Computed values

Task: estimate the rigid-ion Morse (force field) result for SiO2 (space group No. 1).
Answer: atomic volume 18 Å³/atom
In experiments on it, the volume is 14.74 Å³/atom (diffraction).

Task: estimate the PBE result for Ti3Ni3B (space group Fd-3m).
Answer: net magnetization 0.0 μ_B/atom

Q: What does PBEsol0 give for Cu2SnS3 (space group Cc) (remark: doubtful: the step to a band edge, which was taken from another method's bands, may not hold here)?
A: The calculated minimum vertical band gap is 0.993 eV.

Task: estimate the GFN1-xTB (tight binding) result for ordered Si0.5Ge0.5 (space group No. 51).
Answer: atomic volume 23 Å³/atom